{"compound": "SrAgBi", "space_group": "I41md", "system": "at 4 GPa", "method": "r2SCAN", "mean atomic volume [A^3/atom]": 29, "experimental value": "SrAgBi (P63/mmc) at ambient pressure: volume 29.10 Å³/atom (diffraction)"}
{"compound": "rutile VO2", "space_group": "P4_2/mnm", "method": "HSE06", "mean atomic volume [A^3/atom]": 10, "experimental value": "volume 9.77 Å³/atom (diffraction)"}